Simulation summary

* cubic NbGe(100) [P2_13]: DFT (r2SCAN) surface energy per unit area 1.78 J/m^2
* α-SnSe: r2SCAN+rVV10 crystal density 6.04 g/cc, energy relative to competing phases -91 meV/atom, cohesive energy (E_coh) 3.56 eV/atom [observed: density 6.13 g/cm³, cohesive energy 619 kJ/mol, or 3.21 eV per atom (heats of formation)]
* tetragonal BaSrZrNbO6 [P4mm]: DFT (PBEsol) ΔHf -3.13 eV/atom
* tetragonal Zn2TeSe [I-42d]: DFT (r2SCAN) mean atomic volume 25.5 Å³/atom
* AgC3O3N2H3S [P21/c], (10-1) surface: band alignment in G0W0 (on r2SCAN's bands) G₀W₀ ionisation potential (IP) 8.17 eV, one-shot GW electron affinity at the most stable facet 2.09 eV
* Mg2ZrCu [P4/mmm]: DFT (r2SCAN) bulk modulus K 70 GPa
* tetragonal CoCd3Zn4Sn8Sb16 [I-4]: r2SCAN+rVV10 maximum on-site magnetic moment 2.05 μ_B, Js 0.00 T, energetic preference for ferromagnetism over the lowest-lying alternative ordering -49 meV per magnetic atom
* Li3Ag3Sn [R3m], (11-20) surface: the study of adsorption in HSE06+D4 (starting from r2SCAN+rVV10's structures) E_ads(H) from HSE06+D4 -0.36 eV
* orthorhombic SrSc2Pt3 [Pnma]: DFT (r2SCAN) ΔHf -1.08 eV/atom
* monoclinic BaMgIn11 [C2/m]: r2SCAN+rVV10 ΔHf -0.17 eV/atom
* orthorhombic HfCrB4 [Pbam]: DFT (r2SCAN) ΔHf -0.69 eV/atom
* tetragonal CeCoGe3 [I4mm]: DFT (r2SCAN) net spin moment 0.00 μ_B/atom [observed: saturation moment per atom 0.086 μB (single crystal, in a saturating field, along c, magnetization)]
* orthorhombic Hf2BN [Cmcm]: DFT (r2SCAN) crystal density 12.91 g/cc, energy relative to competing phases 63 meV/atom, cohesive energy (E_coh) 7.27 eV/atom, density of states at the Fermi level 0.24 per eV per atom
* orthorhombic CsCuS4 [P2_12_12_1]: r2SCAN+rVV10 bulk modulus K 21 GPa
* cubic Ga8Sb7N [F-43m]: DFT (r2SCAN) crystal density 5.64 g/cc, energy relative to competing phases 201 meV/atom, cohesive energy (E_coh) 2.92 eV/atom, density of states at the Fermi level 0.23 per eV per atom
* CuHg2AlTe4 [Pmn21]: HSE06 with spin-orbit coupling where it matters, averaged at 300 K, over all directions average hole effective mass (HSE06) 0.40 m₀
* Ti3Nb2Ga3 [P63/mcm], (10-12) surface: DFT (r2SCAN) work function 4.31 eV
* orthorhombic Ca23BiGe4O32 [Amm2]: hybrid DFT (HSE06) ΔHf -2.66 eV/atom
* rhombohedral Sc8In7HfF48 [R-3]: DFT (r2SCAN) modulus of rigidity (G) 21 GPa, Young modulus 40 GPa
* monoclinic PbTi9O20 [C2/m]: DFT (r2SCAN) ΔHf -3.06 eV/atom
* orthorhombic LuFe2BC [Cmcm]: DFT (r2SCAN) crystal density 9.06 g/cc, energy relative to competing phases 68 meV/atom, cohesive energy (E_coh) 5.82 eV/atom, density of states at the Fermi level 0.30 per eV per atom
* GeSb4S7 [P-3m1]: the study of doping limits (r2SCAN+rVV10, against HSE06's band edges) n-type doping limit below the conduction band minimum 0.652 eV, p-type doping limit above the VBM 0.68 eV
* orthorhombic Cr3Al2B4 [Immm]: DFT (r2SCAN) maximum on-site magnetic moment 1.79 μ_B, Js 0.00 T, abs((N_↑ − N_↓)/(N_↑ + N_↓)) at EF 0.00 %, energetic preference for ferromagnetism over the lowest-lying alternative ordering -78 meV per magnetic atom
* wurtzite ZnO: r2SCAN+U ΔHf -1.71 eV/atom [observed: formation enthalpy -348 kJ/mol (hexagonal, 293 K)]
* orthorhombic Sc2PtGe [Amm2]: DFT (r2SCAN) bulk modulus K 115 GPa
* trigonal SrMg2F6 [P-31m]: r2SCAN+U, scaled to measurement Mn²⁺ luminescence energy from r2SCAN+U 2.00 eV
* monoclinic Cu2CdSnTeSe3 [Cm]: r2SCAN+rVV10 particle elongation (Gibbs–Wulff construction) 1.03, equilibrium morphology flatness 1.307, percentage of total facet area from the dominant form in the equilibrium morphology 22 %, weighted surface energy γ̄ (Wulff shape) 0.51 J/m^2, energy of formation of a 5 nm nanocrystal -0.273 eV/atom, equilibrium crystal shape (ECS) sphericity Ψ 0.94
* Li3Sc5Te8 [R-3m]: r2SCAN+rVV10 modulus of rigidity (G) 33 GPa, Young modulus 80 GPa
* Fe2Be3B [R-3m]: DFT (r2SCAN) modulus of rigidity (G) 187 GPa, Young modulus 420 GPa
* orthorhombic Bi2SeS5(010) [Cmcm]: r2SCAN+rVV10 (remark: perhaps lowered by a distortion) surface energy per unit area 0.17 J/m^2
* Mg4HgS5 [R3m], (11-26) surface: r2SCAN+rVV10 (remark: perhaps lowered by a distortion) surface energy per unit area 0.88 J/m^2
* tetragonal ZrTiMo(110) [I4mm], slab: large: BEEF-vdW, on RPBE's structures BEEF-vdW hydrogen adsorption energy E_ads -0.93 eV